{"formula": "InGaAl2N4", "sg": "Cm", "case": "(010) surface, 6.4 Å film", "xc": "HSE06@PBE", "computed smallest direct gap [eV]": 2.763}
{"formula": "HfO2", "sg": "Pbca", "case": "(001) surface, 15.1 Å film", "expt.": "bulk HfO2 (phase not stated): smallest direct gap = 5.9 eV", "xc": "HSE06@PBE", "computed smallest direct gap [eV]": 5.195}
{"formula": "ordered Ga0.75Al0.25As", "sg": "Cm, monoclinic", "case": "(010) face, thickness t = 6.1 Å", "expt.": "Ga0.75Al0.25As (alloy, F-43m): band gap = 1.81 eV (film, 300 K, direct, reflectivity)", "xc": "HSE06@PBE", "computed smallest direct gap [eV]": 1.517}
{"formula": "ordered Mg0.25Zn0.75O", "sg": "P3m1, trigonal", "case": "(11-20) face, thickness t = 6.6 Å", "expt.": "Mg0.25Zn0.75O (alloy, wurtzite, P63mc): band gap = 3.8 eV (film, 300 K, optical absorption)", "xc": "HSE06@PBE", "computed smallest direct gap [eV]": 3.492}
{"formula": "WMoSSe3", "sg": "Pmn21", "case": "sheet, 2 layers", "xc": "HSE06@PBE", "computed smallest direct gap [eV]": 1.749}
{"formula": "ScN", "case": "(001) film, about 11 Å thick, with Al for the outermost Sc", "xc": "WC+SOC", "computed smallest direct gap [eV]": 0.256}
{"formula": "rock-salt AgCl", "case": "(001) face, thickness t = 16.3 Å", "expt.": "bulk AgCl (Fm-3m): smallest direct gap = 5.1 eV (roughly, at an unstated temperature, from the absorption edge)", "xc": "PBE0@PBE", "computed smallest direct gap [eV]": 4.575}
{"formula": "Bi3SbS2Te4", "sg": "Cm, monoclinic", "case": "ultrathin sheet, 2-layer stack", "xc": "PBE0@PBE", "computed smallest direct gap [eV]": 1.469}
{"formula": "rock-salt PbTe", "sg": "Fm-3m", "case": "(001) surface, 9.7 Å film", "expt.": "bulk PbTe (rocksalt, Fm-3m): smallest direct gap = 0.32 eV (300 K)", "xc": "TPSS", "computed smallest direct gap [eV]": 0.890}
{"formula": "GeBiSbTe4", "sg": "P2_1/m, monoclinic", "case": "ultrathin sheet, 2-layer stack", "expt.": "bulk GeBiSbTe4 (trigonal, R-3m): band gap = 0.2 eV", "xc": "DFT (LDA)", "computed smallest direct gap [eV]": 0.519}
{"formula": "Bi5SbSeTe8", "sg": "Cm, monoclinic", "case": "ultrathin sheet, 1-layer slab", "xc": "r²SCAN+rVV10", "computed smallest direct gap [eV]": 1.343}
{"formula": "TlBiSeTe", "sg": "R3m, rhombohedral", "case": "(11-20) face, thickness t = 8.7 Å", "xc": "PBE0@PBE", "computed smallest direct gap [eV]": 2.176}
{"formula": "ordered Zr0.75Ti0.25Se2", "sg": "Pmm2, orthorhombic", "xc": "HSE03", "remark": "doubtful: differences from other cells or methods may come from unequal k-meshes, smearings or other settings", "computed smallest direct gap [eV]": 1.137}
{"formula": "LiGaO2", "sg": "I4_1/amd, tetragonal", "case": "(001) face, thickness t = 10.7 Å", "expt.": "bulk LiGaO2 (orthorhombic, Pna21): band gap = 5.6 eV", "xc": "DFT-HSE06", "computed smallest direct gap [eV]": 3.800}
{"formula": "In2Ga4SeS5", "sg": "Cm, monoclinic", "case": "ultrathin sheet, 1-layer slab", "xc": "r²SCAN+D3(BJ)", "computed smallest direct gap [eV]": 2.489}
{"formula": "ordered In0.25Ga0.75As", "sg": "Cm, monoclinic", "case": "(010) face, thickness t = 6.1 Å", "expt.": "In0.25Ga0.75As (alloy, F-43m): band gap = 1.18 eV (film, strained on GaAs, optical measurement)", "xc": "DFT-PBE", "computed smallest direct gap [eV]": 0.930}
{"formula": "Zr2TiS3Se3", "sg": "R3", "case": "sheet, 2 layers", "xc": "DFT (LDA)", "remark": "doubtful: the gap is so narrow that the bands may be crossed or inverted", "computed smallest direct gap [eV]": 0.502}
{"formula": "scheelite-type PbWO4", "sg": "I4_1/a, tetragonal", "case": "(001) face, thickness t = 11.9 Å", "expt.": "bulk PbWO4 (scheelite, I41/a): band gap = 3.9 eV", "xc": "PBE0@PBE", "computed smallest direct gap [eV]": 5.027}
{"formula": "ZnSnO3", "sg": "C2/m, monoclinic", "expt.": "ZnSnO3 (R-3): band gap = 3.7 eV (powder, optical absorption)", "xc": "PBE+D3(BJ)", "computed smallest direct gap [eV]": 0.833}
{"formula": "SiGe2N4", "sg": "P2_1/m, monoclinic", "xc": "HSE06@PBE", "computed smallest direct gap [eV]": 4.465}
{"formula": "GeBi2Te4", "sg": "R3m, rhombohedral", "case": "ultrathin sheet, 1-layer slab", "expt.": "bulk GeBi2Te4 (alloy, R-3m): band gap = 0.18 eV (10 K, photon-energy-dependent ARPES)", "xc": "rev-vdW-DF2", "computed smallest direct gap [eV]": 0.640}
{"formula": "beta-NaS", "case": "(11-20) face, thickness t = 9.0 Å", "xc": "HSE06@PBE", "computed smallest direct gap [eV]": 2.438}
{"formula": "AgHF2", "sg": "R-3m, rhombohedral", "xc": "HSE06@PBE", "computed smallest direct gap [eV]": 3.538}
{"formula": "tetragonal LaOBiS2", "case": "ultrathin sheet, 1-layer slab", "expt.": "bulk LaOBiS2 (tetragonal layered, CeOBiS2 type, P4/nmm): band gap = 1.0 eV (powder, diffuse reflectance)", "xc": "PBE+D3(BJ)", "computed smallest direct gap [eV]": 0.903}